Simulation summary

1. ZnSnPAs in I2₁2₁2₁, #24, +2% biaxial strain in the (001) plane, other dimensions held: PBE energy relative to the unstrained cell 7.506 meV/atom, mean in-plane stress, positive in tension 2.378 GPa
2. CsTlAs2F12 in P-1: PBEsol shear modulus (Hill average) 6.28 GPa, Young's modulus (Hill average) 16.77 GPa, Poisson's ratio (Hill average) 0.337, longitudinal speed of sound in a polycrystal 2.362 km/s, transverse speed of sound in a polycrystal 1.173 km/s
3. Mn2Sb in P4/nmm, spins ferromagnetic: PBEsol energy of formation 0.12 eV per atom [measured: Mn2Sb (P4/nmm): formation enthalpy -27.6 kJ/mol (powder, 298 K, high-temperature direct synthesis calorimetry)]
4. Hf₃Co₃Ge₂Si in P6̄2m, #189: LDA (remark: doubtful) net moment 0.00 μB per atom
5. WMoS₄ in P6̄m2, #187: r2SCAN+D3(BJ) lattice constant a 3.169 Å, lattice constant c 12.36 Å, density 6.304 g/cm³, mean distance to the nearest neighbour 2.403 Å
6. Pd₃In₂PCl in R3m, #160, at 2.5 GPa: SevenNet-l3i5 (machine-learned potential) volume 18.7 Å³ per atom
7. calcite-type scandium borate in R3̄c, #167: PBE theoretical smallest direct gap 4.134 eV
8. LaSc₂AlN₄ in P2/m, #10: PET-OMAD-S (machine-learned potential) (remark: without LO-TO splitting) top optical phonon 658 cm⁻¹
9. Ti2MnSn in Fm-3m: PBE (remark: doubtful) density of states within about 0.2 eV of the Fermi level 1.394 states/eV per atom, mean Fermi velocity 1.557 10⁵ m/s, elastic constant C11 124.6 GPa, elastic constant C12 149.6 GPa, elastic constant C44 -11.10 GPa
10. Cu2O in Pn-3m, +3% uniaxial strain along [111], other dimensions held: PBEsol energy relative to the unstrained cell 3.019 meV/atom, uniaxial stress, positive in tension 3.890 GPa
11. SiSn in Pm3̄m, #221: PBEsol (remark: doubtful: it includes the strain energy of another functional's geometry) energy relative to the R-3m structure 151.3 meV/atom
12. BaCu₂As₂ in I4/mmm, #139: SevenNet-l3i5 (machine-learned potential) volume 21.0 Å³ per atom